Calculations on RbBeAs [P63/mmc] with DFT (PBEsol) yield a harmonic average of the effective mass of holes over crystal directions of 0.308 m_0, a G_VRH of 30.38 GPa, an E_VRH of 72.98 GPa, an elastic stiffness coefficient c11 of 111.2 GPa and an elastic stiffness coefficient c12 of 26.18 GPa.

With MS1, we obtain for KAg3CdC6N6 [P312] (+0.5% biaxial strain in the (0001) plane) a harmonic average of the effective mass of holes over crystal directions of 1.108 m_0, an E(ε) − E(0) of -0.103 meV per atom and a mean in-plane stress (negative in compression) of 0.075 GPa.

As measured, MoSe2 (P63/mmc) has a hole mass of 0.6 m_e (monolayer, 80 K, micro-ARPES). With r2SCAN+D3(BJ), we obtain for 3R-MoSe2 [R3m] (-1% uniaxial strain along [0001]) a harmonic average of the effective mass of holes over crystal directions of 0.850 m_0, an E(ε) − E(0) of 0.417 meV per atom and a uniaxial stress (tension positive) of -0.498 GPa.

Calculations on C4H8N10O8 [P-1, #2] (at 1.5 GPa) with TASK (remark: doubtful) yield a harmonic average of the effective mass of holes over crystal directions of 5.017 m_0.

With HSE06 hybrid DFT, we obtain for Al2SrBaF10 [C2, #5] (remark: doubtful) a harmonic average of the effective mass of holes over crystal directions of 7.024 m_0.

With mBJ, we obtain for InGeS3 [C2/m, #12] (remark: doubtful) a harmonic average of the effective mass of holes over crystal directions of 1.161 m_0.

With r2SCAN meta-GGA, we obtain for Al3Ga4P6As [R3m, #160] (+1% biaxial strain in the (10-10) plane, other dimensions held) a harmonic average of the effective mass of holes over crystal directions of 0.343 m_0, an E(ε) − E(0) of 2.575 meV per atom and a mean in-plane stress (negative in compression) of 2.051 GPa.

With r2SCAN meta-GGA, we obtain for Zn6S2Te3Se [P1] (at 2 GPa) a harmonic average of the effective mass of holes over crystal directions of 0.332 m_0.